Calculated properties

wurtzite GaN (P63mc), (10-10) surface by HSE06, with the vacuum from r2SCAN -> ionization energy I from DFT-HSE06 6.39 eV, electron affinity (EA) from the HSE06 hybrid functional 3.18 eV; vs experiment: electron affinity 4.06 eV ((10-10) face, scanning tunnelling spectroscopy in vacuum); GaN (P63mc): ionisation energy 7.5 eV (p-type; sum of electron affinity and band gap)